DFT results

compound, space group, system, theory, remark, computed electronic band gap [eV], expt.
4H-stannic sulfide, P6₃mc, -, GW (G0W0 from LDA), -, 1.90, "band gap 2.22 eV (4-layer polytype, optical absorption)"
nickel monoaluminide, R3̄m, "+1.6% [11̄00] uniaxial strain, lateral dimensions fixed", PBEsol, -, 0.00, "unstrained NiAl (CsCl structure, Pm-3m): band gap 0 eV (metallic, no gap)"
ordered Sn₁.₅Ge₁.₅N₄, R3, -, PBE0@PBE, -, 2.49, -
InAlO₃, R3m, -, GW (G0W0 from PBE), -, 3.96, -
BaHgTe₂, R3̄m, -, PBEsol, doubtful: the gap is so narrow that the bands may be crossed or inverted, 0.14, -
Al₄Sb₃N, P4̄3m, with the lattice vectors of Ga₄Sb₃N, r2SCAN, -, 0.00, -
cesium monosilicide, I4₁/acd, +2.25% (100) biaxial strain, HSE06@PBE, -, 1.63, -
InGaAl₂P₄, Pm, -, PBEsol, -, 1.26, -
AlB₃N₄, Imm2, -, GFN1-xTB (tight binding), doubtful: it relaxed to a cell whose proportions differ from the given one's by over 8%, 0.64, -
Pt₆GeIn, P4/mmm, 1.5 GPa, r2SCAN, -, 0.00, -
CuPt-ordered GaP₀.₅As₀.₅, -, -, B3LYP, -, 2.15, "GaP0.5As0.5 (alloy, F-43m): band gap 2.0 eV (300 K)"
ordered In₀.₇₅Ga₀.₂₅N, P3m1, +1% (0001) biaxial strain, HSE06, -, 1.00, -
phenacite-type trigermanium tetranitride, -, -, PBE, -, 2.20, -
ordered Nb₀.₅Ta₀.₅Si, Pmm2, 2.5 GPa, revPBE, -, 0.00, -
NiFe₇, Cmmm, with the lattice vectors of NiCu₇, LAK, -, 0.00, -
CdZnSc₄O₈, F4̄3m, -, PBE, -, 3.14, -
AlSiGeTaO₈, I4̄m2, -, HSE06@PBE, -, 5.75, -
KSnI₂Br, Amm2, 3 GPa, LDA, -, 0.00, -
Cs₂Ni₂Cl₃I₃, Cm, -, HSE06, -, 2.83, -
LiAuSb, P4/nmm, -2% (100) biaxial strain, SCAN, -, 0.00, -
Mo₄FeCoB₄, P4/m, +1% (110) biaxial strain, r2SCAN+rVV10, -, 0.00, -
TaW₂S₃Se₃, -, free-standing 2D crystal, PBE+SOC, -, 0.00, -
SnSSe, -, "sheet, +1.2% biaxial strain in its plane", r2SCAN, -, 1.41, -
In₃Ga₃N₄As₂, P3m1, "+2.25% [0001] uniaxial strain, lateral dimensions fixed", PBEsol, -, 0.00, -
In₂GaAlO₆, P6̄m2, -, LDA, -, 1.79, -
K₃TeF, Pm3̄m, -2.4% (001) biaxial strain, PBE, -, 2.65, -
Na₂HgI₄, I4̄, +1% (001) biaxial strain, HSE06@PBE, -, 3.21, -
Nb₃Mo₃PtAl, R3, -, WC, -, 0.00, -
tetragonal sodium metaniobate, P4/mbm, +1% (110) biaxial strain, HSE06@PBE, -, 3.45, unstrained NaNbO3 (Pbcm): band gap 3.48 eV
AlBAs₂, I2₁2₁2₁, -1% [001] uniaxial strain, HSE06@PBE, -, 1.45, -
Mg₅ZnO₆, C2/m, -, r2SCAN, -, 4.47, -
L1₂-ordered AgPt₃, -, -3% [001] uniaxial strain, PW91, -, 0.00, -